Q: What does DFT (r2SCAN) give for Au₂AgIn (Pmmn) (remark: doubtful: it includes the strain energy of another functional's geometry)?
A: The heat of formation is -0.15 eV per atom.

Q: What does AFQMC give for CdSiO3 (Pm-3m)?
A: The energy of cohesion is 4.873 eV per atom.

Q: What does DFT (r2SCAN) give for Na₂SrSeS (P3m1) (1 + 1 superlattice) (remark: doubtful)?
A: The mh* (harmonic average over directions) is 0.933 mₑ.

Task: estimate the rVV10 result for MoFeIr₂ (P4/mmm) (remark: doubtful: it includes the strain energy of another functional's geometry).
Answer: heat of formation -0.14 eV per atom

Q: What does DFT (LDA) give for TaNbPd (P4/mbm) (1 + 1 superlattice)?
A: The density of states N(E) averaged over approximately EF ± 0.4 eV is 0.922 states/eV per atom.

Q: What does DFT (PBEsol) give for La2Au2AlInGa4 (Pmm2) (1 + 1 superlattice)?
A: The heat of formation is -0.67 eV per atom.

Task: estimate the DFT (r2SCAN) result for palladium silicide (Fm3̄m).
Answer: average volume per atom 15.4 A^3/atom
When Pd2Si (P-62m) is measured, the volume is 13.94 Å³/atom (diffraction).

Task: estimate the SG4 result for Hg₂SnGeAs₂P₂ (C2) (1 + 1 superlattice).
Answer: average volume per atom 24.9 A^3/atom

Q: What does hybrid DFT (HSE06) give for SrZn2Bi2 (I4/mmm) (remark: doubtful: it includes the strain energy of another functional's geometry)?
A: The heat of formation is -0.34 eV per atom.

Q: What does hybrid DFT (HSE06) give for ditantalum silicide (I4/mcm)?
A: The heat of formation is -0.67 eV per atom.
In the lab, it shows a formation enthalpy of -125.6 kJ/mol, or -0.4339 eV/atom (tetragonal).

Task: estimate the PBEsol+DMFT result for HfRuGe (P-6m2).
Answer: maximum long-time d-shell magnetic moment in the paramagnetic phase 0.043 Bohr magnetons, largest instantaneous d-electron local moment 1.473 Bohr magnetons and quasiparticle mass renormalization 1.059

Q: What does HSE03 give for Ca6SiGeO2 (P4/mmm) (1 + 1 superlattice)?
A: The average volume per atom is 21.0 A^3/atom.

Task: estimate the hybrid DFT (HSE06) result for Ba₂SrMgSe₂S₂ (Pm) (3 + 3 superlattice).
Answer: average volume per atom 29.1 A^3/atom

Task: estimate the DFT (r2SCAN) result for La₂Co₂Si₃Ge₃ (Pmm2) (1 + 1 superlattice).
Answer: heat of formation -0.60 eV per atom

Q: What does BEEF-vdW give for antiperovskite Ba₃SnO (Pm3̄m)?
A: The heat of formation is -1.49 eV per atom.

Task: estimate the hybrid DFT (HSE06) result for SbNbO₄ (Cmc2₁).
Answer: absorption edge at α = 10 μm⁻¹ 4.125 eV, R at 589 nm 14.65 %, index of refraction at 589 nm 2.240, extinction coefficient k at 589 nm 0.000, index of refraction at 193 nm 2.592 and extinction coefficient k at 193 nm 1.294
In the lab, SbNbO4 (stibiocolumbite, Pna21) shows a refractive index of 2.44 (at 589 nm, middle principal value).

Q: What does DFT (r2SCAN) give for Ba₄GeP (P4/mmm)?
A: The a is 5.558 Å, the lattice parameter c is 7.837 Å, the D_calc is 4.478 g/cc, the average distance from each atom to its closest neighbor is 3.381 Å and the avg. distance from Ge to its 8 NNs is 3.431 Å.

Q: What does hybrid DFT (HSE06) give for LiBaCaCuO4 (Pmm2) (2 + 2 superlattice)?
A: The heat of formation is -1.90 eV per atom.

Task: estimate the DFT (r2SCAN) result for OsAl₂ (Pnma).
Answer: heat of formation -0.50 eV per atom

Task: estimate the DFT (r2SCAN) result for HfTiGe (P4/mbm) (1 + 1 superlattice).
Answer: heat of formation -0.65 eV per atom

Q: What does EAM (force field) give for AgCu (R-3m)?
A: The incompressibility is 114 GPa.

Task: estimate the HSE06+D3 result for a 2D slab of lutetium oxybromide (two layers, turned 180°, Br over O).
Answer: computed bandgap energy 5.15 eV

Q: What does SCAN give for TiCo₂P₂ (P3̄m1) (remark: doubtful: the average over energy may be far from the value at the Fermi level itself, and can even change the other way)?
A: The density of states N(E) averaged over approximately EF ± 0.4 eV is 0.678 states/eV per atom.

Q: What does hybrid DFT (HSE06) give for TiWMn (I4mm)?
A: The average volume per atom is 14.0 A^3/atom.